First-principles data

Calculations on Tl3Pr2TbS6 [C2/m] with r²SCAN+rVV10 yield a V/N of 27.4 Å^3/atom.

Calculations on Nb3MoRu [Cmcm] with r²SCAN yield a V/N of 16.6 Å^3/atom.

With r²SCAN+rVV10, we obtain for Rb4Ce3S8 [R-3m] a V/N of 32.8 Å^3/atom.

Calculations on Ca2NbWO6 [P21/c] with r²SCAN+U yield a V/N of 12.2 Å^3/atom.

Calculations on Rh3Pt3Zn2 [Pmmm] with r²SCAN yield a V/N of 14.2 Å^3/atom.

Calculations on CaRu2GeN [Cmcm] with r²SCAN yield a V/N of 15.4 Å^3/atom.

With r²SCAN, we obtain for Ca2PdAg3 [Cm] a V/N of 22.2 Å^3/atom.

Calculations on ScZr2Mn9 [C2] with r²SCAN yield a V/N of 16.5 Å^3/atom.

With r²SCAN+U+rVV10, we obtain for K2Co(CO3)2·4H2O [P21/c] a V/N of 9.9 Å^3/atom. Experimentally, it has a volume of 10.35 Å³/atom (diffraction).

Calculations on ThIrSb [F-43m] with r²SCAN+rVV10 yield a V/N of 25.2 Å^3/atom.

With r²SCAN+rVV10, we obtain for Rb2Li2ZrTe4 [C222] a V/N of 35.1 Å^3/atom.

With r²SCAN, we obtain for SrMnHf2N4 [Cmcm] a V/N of 13.1 Å^3/atom.

With r²SCAN+U, we obtain for MoSbO5 [P21/c] a V/N of 12.5 Å^3/atom.

With r²SCAN, we obtain for BaRu3Sn6 [Cmcm] a V/N of 23.9 Å^3/atom.

With r²SCAN, we obtain for ordered Sc3.5In1.5N [Cmmm] a V/N of 18.6 Å^3/atom.

Calculations on CsKHgF6 [P3m1] with r²SCAN yield a V/N of 17.8 Å^3/atom.

With r²SCAN, we obtain for ErPdP [Pnma] a V/N of 17.4 Å^3/atom.

With r²SCAN, we obtain for La2MgSn2 [P4/mbm] a V/N of 30.4 Å^3/atom.

With r²SCAN, we obtain for BaCuAuSn2 [I-4m2] a V/N of 25.4 Å^3/atom.

Calculations on C16H14Cl2Cu2N2O2 [P21/c] with r²SCAN+rVV10 yield a V/N of 10.4 Å^3/atom.

Calculations on Y2HfO5 [P21/c] with r²SCAN yield a V/N of 13.2 Å^3/atom.

Calculations on NaMgIrH6 [P-43m] with r²SCAN yield a V/N of 9.0 Å^3/atom.

With r²SCAN+rVV10, we obtain for La2GeSe [C2/c] a V/N of 29.6 Å^3/atom.

Calculations on CoMnAsO6 [C2/c] with r²SCAN+U yield a V/N of 9.5 Å^3/atom.

With r²SCAN, we obtain for KMg3In2 [Immm] a V/N of 27.8 Å^3/atom.

Calculations on K2TlMnCl8 [P-1] with r²SCAN+U+rVV10 yield a V/N of 27.7 Å^3/atom.

Calculations on Co2NbSe3 [P21/m] with r²SCAN+rVV10 yield a V/N of 19.8 Å^3/atom.

With r²SCAN+U, we obtain for Ca2CoRhO6 [P-1] a V/N of 11.2 Å^3/atom.

With r²SCAN, we obtain for PdAuAl [P-1] a V/N of 15.5 Å^3/atom.

Calculations on PrMn2Si2 [I4/mmm] with r²SCAN yield a V/N of 18.1 Å^3/atom. In the lab, it shows a volume of 17.05 Å³/atom (diffraction).

With r²SCAN+U, we obtain for Co2TeO3 [C2/c] a V/N of 14.0 Å^3/atom.

Calculations on CrRh2Pt8 [C2/m] with r²SCAN yield a V/N of 14.9 Å^3/atom.